Within PBEsol, FeB-type HfSi (+0.5% biaxial strain parallel to (100)) is found to have a lowest Γ-point phonon frequency excluding acoustic modes (imaginary reported as negative) of 109.7 cm^-1. Within MACE-MPA-0 (machine-learned potential), tetragonal LuSbO4 [No. 88] is found to have a lowest Γ-point phonon frequency excluding acoustic modes (imaginary reported as negative) of 49.58 cm^-1. tetragonal La2O2Se [No. 139] (+0.5% biaxial strain parallel to (001)) was studied in r2SCAN, where its lowest Γ-point phonon frequency excluding acoustic modes (imaginary reported as negative) equals 69.02 cm^-1, its lattice thermal conductivity at 300 K, averaged over x, y and z equals 7.706 W/m-K, its phonon thermal conductivity perpendicular to the c-axis at 300 K equals 9.608 W/m-K, its c-axis κ_lat at 300 K equals 3.901 W/m-K and its κ_l,avg (300 K, no isotope scattering) equals 7.854 W/m-K. rhombohedral Au8SeF6 [No. 148] was studied in r2SCAN, where its lowest Γ-point phonon frequency excluding acoustic modes (imaginary reported as negative) equals -70.11 cm^-1. Within r2SCAN, Mo3Ir [Pm-3n] (at 5 GPa) is found to have a lowest Γ-point phonon frequency excluding acoustic modes (imaginary reported as negative) of 89.15 cm^-1. hexagonal MnIrV [No. 194] was studied in HSE06, where its lowest Γ-point phonon frequency excluding acoustic modes (imaginary reported as negative) equals -418.5 cm^-1. Within PET-MAD-S 1.6 (machine-learned potential), tetragonal VMgGe [No. 129] (at 6 gigapascals) is found to have a lowest Γ-point phonon frequency excluding acoustic modes (imaginary reported as negative) of 136.3 cm^-1. Within r2SCAN, Zn2GeSiSb4 [I-4] is found to have a lowest Γ-point phonon frequency excluding acoustic modes (imaginary reported as negative) of 57.46 cm^-1, a lattice thermal conductivity at 300 K, averaged over x, y and z of 17.19 W/m-K, a phonon thermal conductivity perpendicular to the c-axis at 300 K of 17.19 W/m-K, a c-axis κ_lat at 300 K of 17.19 W/m-K and a κ_l,avg (300 K, no isotope scattering) of 17.64 W/m-K. orthorhombic LuSi [No. 63] was studied in HISS, where its lowest Γ-point phonon frequency excluding acoustic modes (imaginary reported as negative) equals 115.7 cm^-1. Sc3InS [Pm-3m] was studied in PET-MAD-S 1.6 (machine-learned potential), where its lowest Γ-point phonon frequency excluding acoustic modes (imaginary reported as negative) equals 90.36 cm^-1. trigonal ZnS [No. 156] (+1% biaxial strain parallel to (11-20)) was studied in r2SCAN, where its lowest Γ-point phonon frequency excluding acoustic modes (imaginary reported as negative) equals 27.78 cm^-1, its orientationally averaged electronic relative permittivity ε_r,∞ equals 5.424 and its static refractive index n(0) averaged over directions equals 2.329. When unstrained ZnS (F-43m) is measured, the electronic permittivity is 5.13 and the refractive index is 2.364 (at 600 nm, minimum deviation in a prism). Within PBEsol, trigonal Cu2YLaSi2 [No. 164] is found to have a lowest Γ-point phonon frequency excluding acoustic modes (imaginary reported as negative) of 90.45 cm^-1, a basal-plane resistivity due to electron-phonon scattering at 300 K of 28.00 micro-ohm cm, a phonon-limited resistivity along the c axis at 300 K of 86.64 micro-ohm cm, an electron-phonon interaction constant lambda of 0.273 and an electron MFP at 300 K of 9.196 nm.